DFT results

According to r2SCAN, BaFeO3 in P63/mmc has a density of states within about 0.2 eV of the Fermi energy of 0.292 states/eV per atom, a spin polarization P close to the Fermi level of -100 % and a maximum local spin moment of 1.732 μB. According to PBE, tetragonal Li3AuCl4 in I4/mmm has a density of states within about 0.2 eV of the Fermi energy of 0.086 states/eV per atom. According to r2SCAN, hexagonal ReMoS2Se2 in P-6m2 has a density of states within about 0.2 eV of the Fermi energy of 0.332 states/eV per atom, a spin polarization P close to the Fermi level of 60.62 % and a maximum local spin moment of 0.698 μB. According to rev-vdW-DF2, LuGe2 in Cmmm (+2% biaxial strain in the (100) plane) (remark: doubtful: the cell isn't fully relaxed) has a density of states within about 0.2 eV of the Fermi energy of 0.399 states/eV per atom, an energy relative to the unstrained structure of 4.567 meV atom⁻¹ and an average of the two in-plane principal stresses (tension taken as positive) of 2.285 GPa. According to SCAN, rhombohedral ZrHf3N4 in R-3m has a density of states within about 0.2 eV of the Fermi energy of 0.296 states/eV per atom. According to WC, cubic Ni3Si in Pm-3m (under 10 GPa pressure) (remark: doubtful) has a density of states within about 0.2 eV of the Fermi energy of 0.433 states/eV per atom. According to PBE, cubic Laves phase MgCu2 (under 15 GPa pressure) has a density of states within about 0.2 eV of the Fermi energy of 0.404 states/eV per atom. According to PBE, CsCl-type CoAl has a density of states within about 0.2 eV of the Fermi energy of 0.430 states/eV per atom, a Voigt–Reuss–Hill shear modulus of 109.6 GPa, a polycrystalline Young's modulus (Hill) of 273.3 GPa, a C11 of 280.3 GPa, a C12 of 129.6 GPa and a C44 of 140.9 GPa. Experiment gives it a Young's modulus of 294 GPa (B2). According to r2SCAN, W7Cr in C2/m has a density of states within about 0.2 eV of the Fermi energy of 0.451 states/eV per atom. At the PBE+D3 level, orthorhombic SrPbCuO3 in Imm2 shows a density of states within about 0.2 eV of the Fermi energy of 0.131 states/eV per atom. At the GFN1-xTB (tight binding) level, trigonal PtMoSe4 in P3m1 (remark: doubtful: it relaxed to a cell whose proportions differ from the given one's by over 8%) shows a density of states within about 0.2 eV of the Fermi energy of 0.487 states/eV per atom. At the vdW-DF-C09 level, monoclinic Fe4CoNi in Pm (+6.75% shear deformation between [100] and [010]) shows a density of states within about 0.2 eV of the Fermi energy of 0.952 states/eV per atom, a spin polarization P close to the Fermi level of -35.54 % and a maximum local spin moment of 2.509 μB. According to TPSS, orthorhombic ZrVSiGe in Pmm2 has a density of states within about 0.2 eV of the Fermi energy of 0.824 states/eV per atom and an average band velocity magnitude at EF of 3.152 10⁵ m/s. At the LAK level, austenite (Fe) (remark: not the ground state) shows a density of states within about 0.2 eV of the Fermi energy of 0.751 states/eV per atom, an average band velocity magnitude at EF of 4.847 10⁵ m/s, a spin polarization P close to the Fermi level of -66.81 % and a maximum local spin moment of 3.021 μB. In experiments on it, the ordered moment is 0.7 μB (γ (fcc), for Fe, approximate, metastable γ-Fe at low temperature). At the r2SCAN level, tetragonal ZrTiN2 in P4/mmm (under 3 GPa pressure) shows a density of states within about 0.2 eV of the Fermi energy of 0.414 states/eV per atom and an average band velocity magnitude at EF of 7.326 10⁵ m/s. At the PBEsol level, fcc Co (biaxial ε∥ = -0.5%, (110) plane) shows a density of states within about 0.2 eV of the Fermi energy of 1.160 states/eV per atom, an average band velocity magnitude at EF of 3.772 10⁵ m/s, a spin polarization P close to the Fermi level of -73.46 % and a maximum local spin moment of 1.728 μB. In experiments on Co (cubic close-packed (fcc), nanocrystalline, Fm-3m), the ordered moment is 1.8 μB (film, 21.6 nm, for Co, 300 K, SQUID magnetometry). According to PW91, cubic SrVO3 in Pm-3m (lattice parameters set to SrMoO3 values) has a density of states within about 0.2 eV of the Fermi energy of 0.405 states/eV per atom, a spin polarization P close to the Fermi level of 26.30 % and a maximum local spin moment of 0.415 μB. According to optB88-vdW, antiperovskite La3InN in Pm-3m (biaxial ε∥ = -1%, (001) plane) has a density of states within about 0.2 eV of the Fermi energy of 0.480 states/eV per atom, an energy relative to the unstrained structure of 2.563 meV atom⁻¹ and an average of the two in-plane principal stresses (tension taken as positive) of -1.527 GPa. According to LAK, tetragonal VAl3 in I4/mmm (lattice parameters set to TiAl3 values) has a density of states within about 0.2 eV of the Fermi energy of 0.166 states/eV per atom and an average band velocity magnitude at EF of 2.216 10⁵ m/s. At the LDA level, Si5C3Ge2 in I-4m2 (+3.6% uniaxial strain along [001], other dimensions held) shows a density of states within about 0.2 eV of the Fermi energy of 0.243 states/eV per atom. At the RPBE level, rhombohedral Os2AuZn4Ga in R-3m shows a density of states within about 0.2 eV of the Fermi energy of 0.378 states/eV per atom. At the SCAN level, W2Mo in Fmmm (+1.5% uniaxial strain along [010], other dimensions held) shows a density of states within about 0.2 eV of the Fermi energy of 0.455 states/eV per atom and an average band velocity magnitude at EF of 7.962 10⁵ m/s. At the PBE level, NbVP2 in Imm2 (-1.5% biaxial strain in the (001) plane) (remark: doubtful) shows a density of states within about 0.2 eV of the Fermi energy of 0.256 states/eV per atom. At the PBE level, BiRuO3 in R3c (+1.2% uniaxial strain along [0001]) shows a density of states within about 0.2 eV of the Fermi energy of 0.675 states/eV per atom.